DFT results

Formula	Space group	Theory	V/N [Å^3/atom]	lab value
Al$_{3}$Ga$_{2}$N$_{3}$As$_{2}$	C2, no. 5	PET-MAD-S 1.6 (machine-learned potential)	14.7	-
scheelite-type YAsO4	I41/a	DFT-PBEsol	11.6	YAsO4 (I41/amd): volume 12.40 Å³/atom (diffraction)
L12 NbCo$_{3}$	Pm$\bar{3}$m, no. 221	DFT-PBEsol	11.5	-
ST12 silicon	-	optB88-vdW	18.6	Si (Fd-3m): volume 20.02 Å³/atom (300 K, diffraction)
Ti$_{3}$Br$_{2}$Cl$_{4}$	P1, no. 1	HSE06+D3	20.4	-
Ag2CdSiS3Te	Cm	DFT-HSE06	24.5	-
SnAsTe$_{3}$	R3m, no. 160	rVV10	31.4	-
PtSe$_{2}$ (platinum diselenide)	R$\bar{3}$m, no. 166	HSE06+D3	22.6	PtSe2 (P-3m1): volume 20.18 Å³/atom (diffraction)
WAs$_{2}$ (tungsten diarsenide)	Cmc2$_{1}$, no. 36	DFT-PBEsol	16.8	-
Ti$_{8}$FeCoRh$_{2}$	I4/mmm, no. 139	DFT-PBEsol	14.2	-
HfPt$_{6}$Al	P4/mmm, no. 123	DFT-HSE06	15.3	-
Pd$_{2}$Co$_{2}$Ni$_{2}$Ge$_{3}$	Amm2, no. 38	SOGGA	12.5	-
rock-salt scandium monoselenide	Fm$\bar{3}$m, no. 225	DFT-r2SCAN	20.4	volume 20.09 Å³/atom (diffraction)
Ti$_{2}$VSi$_{2}$Ge	Cmmm, no. 65	PET-OMat-S (machine-learned potential)	14.6	-
TlIn$_{7}$Te$_{4}$	Cm, no. 8	DFT-PBEsol	30.8	-
Sr$_{2}$FePtSn$_{6}$	Amm2, no. 38	BEEF-vdW	26.6	-
TiSn2S6	R-3	rev-vdW-DF2	22.0	-
Ag2CoIrTe4 (silver cobalt iridium telluride)	P2/m	DFT-r2SCAN	26.4	-
CaIn2TeS3	C2	DFT-r2SCAN	28.2	-
LiTaCoAl	F$\bar{4}$3m, no. 216	PET-OMat-S (machine-learned potential)	13.1	-
TaNb$_{2}$B$_{4}$	Immm, no. 71	DFT-r2SCAN	10.4	-
CaZnAsCl	R$\bar{3}$m, no. 166	DFT (LDA)	21.6	-
NaTl$_{2}$CrCl$_{6}$	P$\bar{3}$m1, no. 164	DFT-PBEsol	27.7	-
Sc$_{2}$PtRh$_{7}$In$_{6}$	Pm, no. 6	DFT-PBEsol	16.3	-
orthorhombic copper germanide	-	DFT-r2SCAN	12.4	-
K2AgAuSeS	Cm	HISS	26.8	-
Ga$_{2}$AlAsTe$_{3}$	Cm, no. 8	PET-OMat-S (machine-learned potential)	29.8	-
Ga$_{3}$Al$_{2}$AsP$_{3}$Sb	C2, no. 5	DFT-PBEsol	22.3	-
Ce$_{2}$Pt$_{2}$In	P4/mbm, no. 127	DFT-r2SCAN	22.9	-
ZrHfPd$_{2}$	Cmmm, no. 65	DFT-PBEsol	17.9	-
Ir$_{3}$Ni$_{4}$	I4/mmm, no. 139	DFT-PBEsol	12.1	-
Ba$_{2}$SiSe$_{3}$S$_{2}$	Cm, no. 8	DFT-PBEsol	28.4	-